When the (010) surface of BaPd2SnSb (space group P21/m) is calculated with r²SCAN, the surface energy is 0.8 J/m².

We ran HSE06 on Magnéli phase tetravanadium heptoxide and found that its largest atomic moment is 1.48 μB, its magnetisation is 0.00 T and its lead of parallel spins over the best other order is -3 meV per magnetic atom.

We ran r2SCAN+rVV10 on monoclinic Sr3Al2O6 (tristrontium aluminate) (space group No. 14) and found that its volume is 16 Å³ per atom.

When orthorhombic ZnMg2SeS2 (space group No. 36) (start: r²SCAN) is calculated with GW (G0W0@r2SCAN), the theoretical band gap is 4.6 eV.

We ran r2SCAN+rVV10 on Sc3AlO6 (space group R-3) and found that its elongation of the equilibrium shape is 1, its flatness of the equilibrium shape is 1.01, its mean surface energy of the equilibrium shape is 1.767 J/m², its formation energy of a 5 nm particle is -3.625 eV per atom and its sphericity of the equilibrium shape is 0.94.

We ran r²SCAN on tetragonal W7Ta (space group No. 123) and found that its shear modulus is 147 GPa and its Young's modulus is 381 GPa.

We ran r²SCAN on the (041) surface of orthorhombic Zn2Rh2B (space group No. 63) and found that its surface energy is 1.6 J/m².

We ran vdW-DF3-opt2 on Ta2Te3 (space group C2/m) and found that its net moment is 0.0 μB per atom.

When orthorhombic LuCaNaF6 (space group No. 44) is calculated with r²SCAN, the shear modulus is 39 GPa and the Young's modulus is 101 GPa.

When triclinic Ni8SrBa7F32 (space group No. 1) is calculated with r2SCAN+U, the energy of formation is -3.3 eV per atom.

We ran HSE06 on triclinic OsTi5Mg4O16 (space group No. 1) and found that its theoretical band gap is 2.0 eV.

We ran RPBE on the (11-21) surface of hexagonal GaMg6Ge2 (space group No. 189) and found that its adsorption energy of H by RPBE is -0.26 eV.

When SrCu2O2 (space group I41/amd) is calculated with r2SCAN with spin-orbit coupling, the share of Rashba's pattern in the conduction edge's spins in r2SCAN is 0.00 % and the valley splitting of the valence edge in r2SCAN is 0.000 meV.

When rhombohedral Ca3Al2O6 (tricalcium aluminate) (space group No. 161) is calculated with r²SCAN, the volume is 13 Å³ per atom. In experiments on Ca3Al2O6 (Pm-3m), the volume is 13.43 Å³/atom (diffraction).

When orthorhombic NaGaCl4 (sodium tetrachlorogallate) (space group No. 19) is calculated with r2SCAN+rVV10, the volume is 25 Å³ per atom.

When a neutral La vacancy in La4N2Se3 (space group C2/c) (La-rich) is calculated with r2SCAN+rVV10, the defect formation energy is 8.2 eV.

We ran r2SCAN+rVV10 on orthorhombic TiAg2Cs2Te4 (space group No. 21) and found that its volume is 35 Å³ per atom.

We ran r²SCAN on β-rubidium oxalate and found that its volume is 16 Å³ per atom. In experiments on Rb2C2O4 (Pbam), the volume is 16.09 Å³/atom (diffraction).

When the (221) surface of cubic Ta3Sb (space group No. 223) is calculated with r2SCAN+rVV10, the surface energy is 2.5 J/m².

When rhombohedral Ni15Sr2Li2 (space group No. 166) is calculated with r²SCAN, the energy of formation is 0.0 eV per atom.

We ran r²SCAN on the (0001) surface of Y3MnCo8 (space group R3m) and found that its adsorption energy of H by r2SCAN is -0.74 eV, its adsorption energy of N by r2SCAN is -1.87 eV and its adsorption energy of H less that of N by r2SCAN is 1.14 eV.

When rhombohedral CdMgO2 (space group No. 166) is calculated with HSE06, the theoretical band gap is 3.0 eV.

We ran r2SCAN+rVV10 on orthorhombic InHgCuTe3 (space group No. 21) and found that its volume is 31 Å³ per atom.

We ran r²SCAN on the (11-21) surface of hexagonal Ti2Ge (space group No. 189) (remark: on the second side of (11−21), with the saddle 1.02 eV below the gas) and found that its barrier to splitting gaseous H2O in r2SCAN is 0.00 eV.